r2SCAN run on tetragonal Mn2BaP2 (space group I4/mmm, #139) finished: elastic stiffness coefficient c33 = 91.3 GPa, elastic stiffness coefficient c44 = 28.3 GPa, elastic stiffness coefficient c66 = 41.1 GPa
r2SCAN+D3 run on eta′-Sn5Cu6 finished: elastic stiffness coefficient c33 = 158 GPa, elastic stiffness coefficient c44 = 40.3 GPa, elastic stiffness coefficient c66 = 45.2 GPa
vdW-DF3-opt2 run on rutile MnF2 finished: elastic stiffness coefficient c33 = 158 GPa, elastic stiffness coefficient c44 = 25.8 GPa, elastic stiffness coefficient c66 = 66.6 GPa; vs measured: C33 167.6 GPa (rutile, single crystal, resonance frequency), C44 30.9 GPa (295 K, average of earlier room-temperature measurements), C66 72.08 GPa (rutile, single crystal, 300 K, ultrasonic velocity)
vdW-DF3-opt2 run on rock-salt RbF (space group Fm-3m) finished: elastic stiffness coefficient c33 = 68.4 GPa, elastic stiffness coefficient c44 = 9.8 GPa, elastic stiffness coefficient c66 = 9.8 GPa; vs measured: C44 9.52 GPa (NaCl structure, single crystal, adiabatic, extrapolated to 0 K)
RPBE run on PbCrO4 (space group P21/c) (remark: it relaxed far from the starting structure) finished: elastic stiffness coefficient c33 = 30.2 GPa, elastic stiffness coefficient c44 = 11.9 GPa, elastic stiffness coefficient c66 = 14.3 GPa
MS2 run on cubic CrN finished: elastic stiffness coefficient c33 = 632 GPa, elastic stiffness coefficient c44 = 156 GPa, elastic stiffness coefficient c66 = 156 GPa
PBE run on CaB6 (space group Pm-3m) finished: elastic stiffness coefficient c33 = 433 GPa, elastic stiffness coefficient c44 = 40.8 GPa, elastic stiffness coefficient c66 = 40.8 GPa
MS2 run on YAG (Al5Y3O12) finished: elastic stiffness coefficient c33 = 331 GPa, elastic stiffness coefficient c44 = 112 GPa, elastic stiffness coefficient c66 = 112 GPa; vs measured: C44 114 GPa (garnet, single crystal)
rev-vdW-DF2 run on filled skutterudite Fe4CeP12 (space group Im-3, #204) finished: elastic stiffness coefficient c33 = 359 GPa, elastic stiffness coefficient c44 = 129 GPa, elastic stiffness coefficient c66 = 129 GPa
PBE run on cubic Li (space group Im-3m, #229) finished: elastic stiffness coefficient c33 = 15.0 GPa, elastic stiffness coefficient c44 = 11.3 GPa, elastic stiffness coefficient c66 = 11.3 GPa; vs measured: C44 8.8 GPa (300 K)
PBEsol run on stibnite Sb2S3 (space group Pnma) finished: elastic stiffness coefficient c33 = 58.2 GPa, elastic stiffness coefficient c44 = 31.8 GPa, elastic stiffness coefficient c66 = 8.6 GPa
PBEsol run on spinel Ge3N4 finished: elastic stiffness coefficient c33 = 378 GPa, elastic stiffness coefficient c44 = 224 GPa, elastic stiffness coefficient c66 = 224 GPa
rVV10 run on A15 V3Si (space group Pm-3n) finished: elastic stiffness coefficient c33 = 257 GPa, elastic stiffness coefficient c44 = 68.0 GPa, elastic stiffness coefficient c66 = 68.0 GPa; vs measured: C44 80.99 GPa (A15, single crystal, 298 K)
revPBE run on cubic Rh3Nb (space group Pm-3m, #221) finished: elastic stiffness coefficient c33 = 385 GPa, elastic stiffness coefficient c44 = 175 GPa, elastic stiffness coefficient c66 = 175 GPa
r2SCAN+D3 run on orthorhombic AlSmO3 (space group Pnma, #62) finished: elastic stiffness coefficient c33 = 417 GPa, elastic stiffness coefficient c44 = 154 GPa, elastic stiffness coefficient c66 = 150 GPa
HSE06+D3 run on LiF (space group Fm-3m) finished: elastic stiffness coefficient c33 = 153 GPa, elastic stiffness coefficient c44 = 71.1 GPa, elastic stiffness coefficient c66 = 71.1 GPa; vs measured: C44 62.8 GPa (single crystal, 300 K, adiabatic)
MS2 run on fcc Ca finished: elastic stiffness coefficient c33 = 23.7 GPa, elastic stiffness coefficient c44 = 19.0 GPa, elastic stiffness coefficient c66 = 19.0 GPa; vs measured: C44 14 GPa (single crystal)
SCAN run on fluorapatite (Ca5P3O12F) finished: elastic stiffness coefficient c33 = 195 GPa, elastic stiffness coefficient c44 = 42.0 GPa, elastic stiffness coefficient c66 = 54.6 GPa; vs measured: C33 180.5 GPa (fluorapatite, single crystal, 298 K), C44 44.3 GPa (fluorapatite, 298 K), C66 49.5 GPa (fluorapatite, single crystal, 298 K, natural crystal, ultrasonic pulse superposition)
HSE06+D3 run on galenobismutite (Bi2PbS4) finished: elastic stiffness coefficient c33 = 98.5 GPa, elastic stiffness coefficient c44 = 45.6 GPa, elastic stiffness coefficient c66 = 31.9 GPa
r2SCAN+D4 run on monoclinic LiN3 (space group C2/m, #12) finished: elastic stiffness coefficient c33 = 157 GPa, elastic stiffness coefficient c44 = 4.0 GPa, elastic stiffness coefficient c66 = 23.3 GPa
BLYP run on wurtzite CuH finished: elastic stiffness coefficient c33 = 128 GPa, elastic stiffness coefficient c44 = 29.4 GPa, elastic stiffness coefficient c66 = 29.5 GPa
HSE06 run on α-WB finished: elastic stiffness coefficient c33 = 639 GPa, elastic stiffness coefficient c44 = 252 GPa, elastic stiffness coefficient c66 = 280 GPa
LAK run on rock-salt SrO (space group Fm-3m) finished: elastic stiffness coefficient c33 = 184 GPa, elastic stiffness coefficient c44 = 57.2 GPa, elastic stiffness coefficient c66 = 57.2 GPa; vs measured: C44 59 GPa (rock salt, single crystal)
r2SCAN run on rocksalt CaSe finished: elastic stiffness coefficient c33 = 116 GPa, elastic stiffness coefficient c44 = 29.8 GPa, elastic stiffness coefficient c66 = 29.8 GPa
r2SCAN+rVV10 run on AlB2-type CrB2 finished: elastic stiffness coefficient c33 = 409 GPa, elastic stiffness coefficient c44 = 152 GPa, elastic stiffness coefficient c66 = 266 GPa; vs measured: C33 343.3 GPa (single crystal, 300 K, rectangular parallelepiped resonance), C44 143.1 GPa (single crystal, 300 K, rectangular parallelepiped resonance), C66 233.2 GPa (single crystal, 300 K, rectangular parallelepiped resonance)
r2SCAN+D4 run on hexagonal In2SrAs2 (space group P6_3/mmc, #194) finished: elastic stiffness coefficient c33 = 97.1 GPa, elastic stiffness coefficient c44 = 31.2 GPa, elastic stiffness coefficient c66 = 35.0 GPa
B3LYP run on body-centered cubic W finished: elastic stiffness coefficient c33 = 537 GPa, elastic stiffness coefficient c44 = 149 GPa, elastic stiffness coefficient c66 = 149 GPa; vs measured: C44 151 GPa (bcc, single crystal, 298 K)
RPBE run on hexagonal MgB2 finished: elastic stiffness coefficient c33 = 256 GPa, elastic stiffness coefficient c44 = 67.3 GPa, elastic stiffness coefficient c66 = 176 GPa
vdW-DF3-opt2 run on rhodochrosite (MnCO3) (space group R-3c, #167) finished: elastic stiffness coefficient c33 = 121 GPa, elastic stiffness coefficient c44 = 41.5 GPa, elastic stiffness coefficient c66 = 60.2 GPa; vs measured: C33 133 GPa (Brillouin scattering), C44 44.5 GPa (Brillouin scattering), C66 66 GPa (Brillouin scattering)
rVV10 run on C (space group Fd-3m) finished: elastic stiffness coefficient c33 = 1046 GPa, elastic stiffness coefficient c44 = 551 GPa, elastic stiffness coefficient c66 = 551 GPa; vs measured: C44 577 GPa (diamond, 293 K)
HSE06 run on benitoite-type TiBaSi3O9 finished: elastic stiffness coefficient c33 = 227 GPa, elastic stiffness coefficient c44 = 60.0 GPa, elastic stiffness coefficient c66 = 64.0 GPa
r2SCAN+D4 run on body-centered tetragonal NbO2 (space group I4_1/a, #88) finished: elastic stiffness coefficient c33 = 398 GPa, elastic stiffness coefficient c44 = 91.8 GPa, elastic stiffness coefficient c66 = 54.4 GPa; vs measured: C33 388 GPa (low-temperature phase (distorted rutile), single crystal, low temperature), C44 94 GPa (295 K, ultrasonic velocities), C66 57 GPa (single crystal, 293 K)